{"formula": "rhombohedral In₂ZnSiO₆", "sg": "R3̄, no. 148", "xc": "SevenNet-l3i5 (machine-learned potential)", "volume [Å³/atom]": 10.8}
{"formula": "1T-PtSe₂", "xc": "LDA", "remark": "without LO-TO splitting", "top optical phonon [cm-1]": 221}
{"formula": "tetragonal SnTiPb₂O₆", "sg": "P4/mmm, no. 123", "xc": "PET-OMat-S (machine-learned potential)", "volume [Å³/atom]": 13.3}
{"formula": "trigonal InY₂N₃", "sg": "P3̄m1, no. 164", "case": "at the lattice parameters of Sc₂InN₃", "xc": "HSE06", "calculated band gap [eV]": 2.13}
{"formula": "Sc2YN3", "sg": "C2/m", "xc": "revPBE", "remark": "doubtful: it includes the strain energy of another functional's geometry", "energy of formation [eV/atom]": -1.88}
{"formula": "monoclinic AgLi₃C₂O₆", "sg": "C2/m, no. 12", "case": "P = 12 GPa", "xc": "PBE", "lattice constant a [Å]": 8.417, "lattice constant b [Å]": 5.125, "lattice constant c [Å]": 5.540, "density [g/cm³]": 3.827, "mean distance to the nearest neighbour [Å]": 1.555, "mean distance from the Ag site to its 6 nearest neighbours [Å]": 2.387}
{"formula": "tetragonal Zr₂Zn", "sg": "I4/mmm, no. 139", "xc": "LDA", "density of states within about 0.2 eV of the Fermi level [states/eV per atom]": 1.060, "mean Fermi velocity [10⁵ m/s]": 2.891}
{"formula": "monoclinic CuCsH₂O₂", "sg": "C2, no. 5", "xc": "MACE-MPA-0+D3(BJ) (machine-learned potential)", "lowest optical phonon at the zone centre (negative if imaginary) [cm⁻¹]": -102.2}
{"formula": "Cd8S5Se3", "sg": "P3m1", "xc": "WC", "energy of formation [eV/atom]": -0.62}
{"formula": "rhombohedral perovskite AlLaO₃", "case": "biaxially strained by +3% in the (112̄0) plane", "xc": "PBE+D3(BJ)", "calculated band gap [eV]": 3.22, "experiment": "unstrained AlLaO3 (R-3c): band gap 5.6 eV (single crystal, optical measurement)"}
{"formula": "paraelectric hexagonal GaYO₃", "xc": "PBEsol", "lowest optical phonon at the zone centre (negative if imaginary) [cm⁻¹]": 97.60, "mean electronic relative permittivity": 4.247, "long-wavelength refractive index (mean over directions)": 2.061, "birefringence (extraordinary less ordinary index)": -0.011}
{"formula": "monoclinic Nb₅TiC₃N₃", "sg": "Cm, no. 8", "xc": "PBEsol", "density of states within about 0.4 eV of the Fermi level [states/eV per atom]": 0.394}
{"formula": "trigonal Mg₄GeSiO₈", "sg": "P3m1, no. 156", "case": "[0001] axis strained by +1.6%, remaining dimensions unchanged", "xc": "WC", "mean electron mass [m_e]": 0.40}
{"formula": "trigonal In₂AlN₃", "sg": "P3̄m1, no. 164", "xc": "LDA", "remark": "doubtful", "hole mass (harmonic mean over directions) [m_e]": 0.690}
{"formula": "AlB2-type Al₂Th", "case": "uniaxially strained by -1.2% along [0001]", "xc": "r2SCAN", "volume [Å³/atom]": 23.3, "experiment": "unstrained Al2Th (P6/mmm): volume 23.13 Å³/atom (diffraction)"}
{"formula": "Mo6C5", "sg": "C2/m", "case": "+0.8% biaxial strain in the (001) plane", "xc": "PBE", "lattice constant a [Å]": 5.407, "lattice constant b [Å]": 9.423, "lattice constant c [Å]": 5.297, "density [g/cm³]": 8.324, "mean distance to the nearest neighbour [Å]": 2.073, "shortest distance from C to its first shell of neighbours [Å]": 1.986}
{"formula": "rhombohedral GaFeLa₂O₆", "sg": "R3̄, no. 148", "xc": "PBE", "remark": "not the ground state", "volume [Å³/atom]": 12.3}
{"formula": "trigonal ordered AlSe₀.₇₅S₀.₂₅", "sg": "P3m1, no. 156", "xc": "PBE+D3(BJ)", "remark": "without LO-TO splitting", "top optical phonon [cm-1]": 471}
{"formula": "hexagonal Nb₃YC₃", "sg": "P6̄m2, no. 187", "case": "biaxially strained by +1.5% in the (0001) plane", "xc": "PBE", "calculated band gap [eV]": 0.00}
{"formula": "CSi7", "sg": "I-42m", "xc": "GFN1-xTB (tight binding)", "shear modulus (Hill average) [GPa]": 56.44, "Young's modulus (Hill average) [GPa]": 144.3, "elastic constant C11 [GPa]": 161.2, "elastic constant C12 [GPa]": 81.64, "elastic constant C13 [GPa]": 82.56}
{"formula": "AlBr₃", "case": "ultrathin sheet, at the lattice parameters of IrBr₃", "xc": "PBE", "ionization energy [eV]": 7.04}
{"formula": "marcasite RuP₂", "case": "uniaxially strained by +3% along [100]", "xc": "LDA", "remark": "doubtful: the gap is so narrow that the bands may be inverted", "mean electron mass [m_e]": 0.58}
{"formula": "trigonal In₂Au", "sg": "P3̄m1, no. 164", "xc": "PBE", "volume [Å³/atom]": 24.2, "experiment": "In2Au (Fm-3m): volume 22.91 Å³/atom (diffraction)"}
{"formula": "Ti2NbTa2C5", "sg": "R3m", "case": "-0.5% biaxial strain in the (10-10) plane", "xc": "revPBE", "density of states within about 0.2 eV of the Fermi level [states/eV per atom]": 0.305}